Computed values

crystal; space group; functional; remark; net magnetization [Bohr magnetons per atom]; observed
monoclinic V₃Te₄; C2/m; r2SCAN+rVV10; the magnetic order is undecided; 0.00; -
rhombohedral ZnBa₂Li; R3m; rev-vdW-DF2; -; 0.00; -
tetragonal In₃IrSc₄; P4/mmm; r2SCAN; the magnetic order is undecided; 0.00; -
tetragonal AlInAg₂Te₄; I4̄; r2SCAN; -; 0.00; -
tetragonal ZnAgMg₄; I422; r2SCAN; -; 0.00; -
monoclinic W₂Pr₂C₃; C2/m; r2SCAN; 4f moments left out; 0.00; -
rhombohedral GaTe; R3m; HSE06+D3; -; 0.00; -
rhombohedral CaHfB₂O₆; R3̄; PBE0; -; 0.00; -
orthorhombic Zn₃Co₂Tb₃; Cmcm; r2SCAN; 4f moments left out; 0.00; -
orthorhombic TcCe₂; Pnma; r2SCAN; the magnetic order is undecided; 0.35; -
Hf2Bi; C2/m; r2SCAN+rVV10; -; 0.00; -
rhombohedral Ta₂Zr₂C₃; R3̄m; r2SCAN; -; 0.00; -
Rb2GeSe3; C2/m; r2SCAN+rVV10; -; 0.00; -
cubic RuTi₃; Fm3̄m; r2SCAN; -; 0.72; -
FeSbSe; P21/c; rev-vdW-DF2; -; 0.00; -
tetragonal InCuTi₂; P4/mmm; r2SCAN; -; 0.00; -
hexagonal Ga₂Mo₂C; P6₃/mmc; r2SCAN; -; 0.00; -
tetragonal GaCuSr₂O₃S; P4/nmm; HSE06; -; 0.00; -
hexagonal FeGe; P6/mmm; r2SCAN; the magnetic order is undecided; 0.00; FeGe (P213): net moment = 0.5 μB/atom (on a bulk sample)
tetragonal RhNiTeO₆; P4₂nm; r2SCAN+U; the magnetic order is undecided; 0.33; -
Fe2Al9; P21/c; r2SCAN; the magnetic order is undecided; 0.08; -
orthorhombic ZrLu₂N₂; Immm; r2SCAN; -; 0.00; -
orthorhombic ScPO₄; C222₁; r2SCAN; -; 0.00; -
cubic In₂Sr₆N; Fm3̄m; r2SCAN; -; 0.27; -
rhombohedral ZrSnB₂O₆; R3̄; HSE06; -; 0.00; -
orthorhombic Ga₈Ir₃Tb₃; Immm; r2SCAN; 4f moments left out; 0.00; -
tetragonal Rh₂RbAs₂; I4/mmm; r2SCAN; -; 0.00; -
hexagonal AlCsF₄; P6̄2m; r2SCAN; -; 0.00; -
tetragonal Zn₂SeS; I4̄2d; HSE06; -; 0.00; -
monoclinic TlPt₂Sb₃; Pm; r2SCAN; -; 0.00; -
trigonal SiTe₂; P3̄m1; vdW-DF-cx; -; 0.00; -
YAl7N8; Cm; HSE06; -; 0.00; -